Ga3AlPAs3 [R3m] by r²SCAN (remark: without LO-TO splitting) => highest-frequency Γ mode without LO–TO splitting 384 cm-1
SrPdF6 [Fm-3m] by PET-MAD-S 1.6 (machine-learned potential) (remark: without LO-TO splitting) => highest-frequency Γ mode without LO–TO splitting 601 cm-1
CsAuS3 [C2/c] by HSE (remark: without LO-TO splitting) => highest-frequency Γ mode without LO–TO splitting 471 cm-1
strontium tungstate (SrWO4) [P2/c, #13] by GGA-PBEsol (remark: without LO-TO splitting) => highest-frequency Γ mode without LO–TO splitting 891 cm-1; vs experimental value: SrWO4 (I41/a): highest zone-centre phonon 921 cm⁻¹ (room-temperature Raman scattering)
LuSbI6 [C2], +1% biaxial strain in the (001) plane by r2SCAN+D3(BJ) (remark: without LO-TO splitting) => highest-frequency Γ mode without LO–TO splitting 159 cm-1
TaTe2H [R3m, #160] by PET-OMAD-S+D3(BJ) (machine-learned potential) (remark: without LO-TO splitting) => highest-frequency Γ mode without LO–TO splitting 1058 cm-1
MgCd3SeTe3 [P3m1] by PBEsol+D3(BJ) (remark: without LO-TO splitting) => highest-frequency Γ mode without LO–TO splitting 279 cm-1
RbYS2 [P-3m1, #164] by r²SCAN (remark: without LO-TO splitting) => highest-frequency Γ mode without LO–TO splitting 274 cm-1
RbInSe [Cmcm, #63], [010] axis strained uniaxially by -1% by GGA-PBEsol (remark: without LO-TO splitting) => highest-frequency Γ mode without LO–TO splitting 180 cm-1
beta-Ga2O3 [C2/m], at 15 GPa by GGA-PBEsol (remark: without LO-TO splitting) => highest-frequency Γ mode without LO–TO splitting 793 cm-1; vs experimental value: Ga2O3 (β, C2/m) at ambient pressure: highest zone-centre phonon 766.7 cm⁻¹ (298 K, Ag(10), highest Raman-active mode)
CsOsF6 [R-3m], +2.4% shear strain between [1-100] and [11-20] by r²SCAN (remark: without LO-TO splitting) => highest-frequency Γ mode without LO–TO splitting 677 cm-1
In2Ga2AsSb3 [Pmm2, #25], +2% (100) biaxial strain by SevenNet-0 (machine-learned potential) (remark: without LO-TO splitting) => highest-frequency Γ mode without LO–TO splitting 195 cm-1
In3Ga2P2Sb3 [C2], +1.6% biaxial strain in the (010) plane, other dimensions held by r²SCAN (remark: without LO-TO splitting) => highest-frequency Γ mode without LO–TO splitting 316 cm-1
Mg2Pb3 [R-3m, #166] by PET-OMAD-S (machine-learned potential) (remark: without LO-TO splitting) => highest-frequency Γ mode without LO–TO splitting 190 cm-1
MgAs2 [I4122], +1.8% shear strain between [110] and [001] by r²SCAN (remark: without LO-TO splitting) => highest-frequency Γ mode without LO–TO splitting 290 cm-1
BaSrZnP2 [Cmc2_1, #36] by PET-OMat-S (machine-learned potential) (remark: without LO-TO splitting) => highest-frequency Γ mode without LO–TO splitting 264 cm-1
SrAgBi [P6_3mc, #186], fixed CaAgBi cell by PET-OMat-S (machine-learned potential) (remark: without LO-TO splitting) => highest-frequency Γ mode without LO–TO splitting 145 cm-1
SrNiSi [P4/nmm] by CHGNet 0.3.0 (machine-learned potential) (remark: doubtful: it relaxed to a cell whose proportions differ from the given one's by over 8%; without LO-TO splitting) => highest-frequency Γ mode without LO–TO splitting 268 cm-1
rock salt tantalum monocarbide by N12 (remark: without LO-TO splitting) => highest-frequency Γ mode without LO–TO splitting 593 cm-1
ZrNb [Fd-3m, #227] by MACE-MPA-0 (machine-learned potential) (remark: without LO-TO splitting) => highest-frequency Γ mode without LO–TO splitting 141 cm-1
HfRuIrAl [F-43m, #216], [111] axis strained uniaxially by +2% by GGA-PBEsol (remark: without LO-TO splitting) => highest-frequency Γ mode without LO–TO splitting 287 cm-1
wurtzite indium(III) phosphide by r²SCAN (remark: without LO-TO splitting) => highest-frequency Γ mode without LO–TO splitting 332 cm-1; vs experimental value: InP (F-43m): highest zone-centre phonon 304 cm⁻¹ (at room temperature, by Raman scattering, on a single crystal)
Li2CaSi [F-43m] by PET-OMat-S (machine-learned potential) (remark: without LO-TO splitting) => highest-frequency Γ mode without LO–TO splitting 311 cm-1
TiPt2Al [Fm-3m, #225] by HSE (remark: without LO-TO splitting) => highest-frequency Γ mode without LO–TO splitting 276 cm-1